Calculated properties

At the HSE06@PBE level, Ge5Si (Imm2) (+0.75% biaxial strain in the (001) plane) shows a computed direct band gap of 1.023 eV. According to GW (G₀W₀@PBE), w-BN (P63mc) (+3% uniaxial strain along [11-20]) has a computed direct band gap of 9.813 eV. Measurements on BN (hexagonal layered, P63/mmc) find a smallest direct gap of 6.36 eV (film, 300 K, photocurrent excitation spectroscopy). According to HSE06@PBE, W₂S₃Se (Pmm2, #25) has a computed direct band gap of 1.722 eV. At the HSE06@PBE level, AlGa₃N₄ (Cm, #8) (-1.5% uniaxial strain along [001]) shows a computed direct band gap of 3.735 eV. In the lab, AlGa3N4 (alloy, P63mc) shows a band gap of 3.95 eV (film, 106 nm, 300 K, spectroscopic ellipsometry). According to PBEsol, YGaIn₂N₄ (Pm, #6) (+2% uniaxial strain along [001]) has a computed direct band gap of 0.664 eV. According to HSE06@PBE, MgZnW2O8 (P2) has a computed direct band gap of 5.018 eV. At the HSE06@PBE level, a 2D form of MoWSe₄ (+2.4% biaxial strain in its plane) (remark: doubtful: the step to a band edge, which was taken from another method's bands, may not hold here) shows a computed direct band gap of 1.884 eV. At the LAK level, PbHfSr₂O₆ (Fm-3m, #225) (on the lattice of Sr2HfFeO6) shows a computed direct band gap of 5.942 eV. According to PBE0@PBE, Cd₂SSe (P-4m2, #115) (+4.5% biaxial strain in the (001) plane) has a computed direct band gap of 2.133 eV. At the HSE06@PBE level, HfSi₂O₆ (C222, #21) shows a computed direct band gap of 6.966 eV. According to HSE06@PBE, zirconium(IV) oxide (Pca2₁, #29) (+1% biaxial strain in the (100) plane) has a computed direct band gap of 5.993 eV. Experimentally, unstrained ZrO2 (monoclinic, P21/c) has a smallest direct gap of 5.3 eV (electron energy loss spectroscopy). According to HSE06@PBE, Al3AsSb2 (Imm2) (+2.4% biaxial strain in the (001) plane, other dimensions held) has a computed direct band gap of 1.685 eV. At the RPBE level, Ti₂CaBaO₆ (Amm2, #38) shows a computed direct band gap of 2.769 eV. At the HSE06@PBE level, HfMg₂SiO₆ (R3, #146) (-1.2% uniaxial strain along [0001]) shows a computed direct band gap of 6.652 eV. According to GW (G₀W₀@PBE), wurtzite GaN (P63mc) (+2% biaxial strain in the (0001) plane) has a computed direct band gap of 2.487 eV. In experiments on unstrained GaN (wurtzite, P63mc), the band gap is 3.4 eV (optical). At the HSE06@PBE level, AlB₃N₄ (Imm2, #44) shows a computed direct band gap of 4.432 eV.